First-principles data

chalcopyrite ZnSnP2 in I-42d; optB88-vdW; calculated width of the largest electronic gap close to E_F 0.804 eV; calculated electronic gap between occupied and empty levels 0.804 eV [expt.: band gap 1.66 eV (chalcopyrite, at Γ)]
SiC3 in R3m, rhombohedral, under -0.75% of biaxial strain in the (0001) plane ({111} on the underlying cubic axes); HSE; calculated width of the largest electronic gap close to E_F 2.251 eV; calculated electronic gap between occupied and empty levels 2.251 eV
TiSrO3 in P4/mmm, tetragonal, O-site N (site 2 of 2), under +1% of biaxial strain in the (001) plane, 16.7% N; HSE03; calculated width of the largest electronic gap close to E_F 0.800 eV; calculated electronic gap between occupied and empty levels 0.000 eV; net magnetic moment of the simulation cell (spin only) 0.999 μB; maximum atom-resolved spin moment 0.575 μB [expt.: undoped TiSrO3 (perovskite): band gap 3.2 eV (indirect, approximate)]
SnTiMn2O6 in R3, rhombohedral; HSE; calculated width of the largest electronic gap close to E_F 2.826 eV; calculated electronic gap between occupied and empty levels 2.826 eV; maximum atom-resolved spin moment 4.237 μB
LiCoF4 in P21/c; PBE0 (remark: not the ground state); calculated width of the largest electronic gap close to E_F 4.745 eV; calculated electronic gap between occupied and empty levels 4.745 eV; maximum atom-resolved spin moment 3.172 μB [expt.: ordered moment 3.62 μB (for Co, 2 K, neutron powder diffraction)]
low quartz (SiO2), O-site N, 16.7% N; HSEsol; calculated width of the largest electronic gap close to E_F 3.685 eV; calculated electronic gap between occupied and empty levels 2.649 eV; net magnetic moment of the simulation cell (spin only) 1 μB; maximum atom-resolved spin moment 0.581 μB [expt.: undoped SiO2 (quartz, P3121): band gap 9.3 eV (single crystal, 298 K, indirect)]
Ge3N4 in I-43d, cubic, neutral H interstitial, 28-atom cell; optB88-vdW; calculated width of the largest electronic gap close to E_F 1.510 eV; calculated electronic gap between occupied and empty levels 0.000 eV
Rb3Cl2Br in P-6m2, S substituting for Br, 1 in 4; LDA; calculated width of the largest electronic gap close to E_F 2.969 eV; calculated electronic gap between occupied and empty levels 0.000 eV
Al2Sc3N5 in R-3m, rhombohedral; GGA-PBE; calculated width of the largest electronic gap close to E_F 0.447 eV; calculated electronic gap between occupied and empty levels 0.447 eV
GaAlAs2 in Cm, Zn substituting for Ga (site 2 of 2), 1 in 9; LDA; calculated width of the largest electronic gap close to E_F 0.935 eV; calculated electronic gap between occupied and empty levels 0.000 eV
MoSe2, isolated sheet, under -1% of biaxial strain in its plane; GGA-PBEsol; calculated width of the largest electronic gap close to E_F 1.558 eV; calculated electronic gap between occupied and empty levels 1.558 eV
Ga8Se7S in P3m1, trigonal, neutral Se vacancy (site 2 of 7), 48-atom cell; HSE06@PBE; calculated width of the largest electronic gap close to E_F 0.934 eV; calculated electronic gap between occupied and empty levels 0.934 eV
SnLiKN2 in P-4m2, tetragonal; HSEsol; calculated width of the largest electronic gap close to E_F 1.540 eV; calculated electronic gap between occupied and empty levels 1.540 eV
half-Heusler PtScSb, Pt-site Au, 1 in 8; HSE; calculated width of the largest electronic gap close to E_F 0.746 eV; calculated electronic gap between occupied and empty levels 0.000 eV
MnMgO3 in R-3, rhombohedral; GGA-PBEsol; calculated width of the largest electronic gap close to E_F 1.853 eV; calculated electronic gap between occupied and empty levels 1.853 eV
Cd2ZnSeTe2 in P3m1, neutral Te vacancy (next to 1 Cd and 3 Zn), 24-atom cell; GGA-PBEsol; calculated width of the largest electronic gap close to E_F 0.805 eV; calculated electronic gap between occupied and empty levels 0.805 eV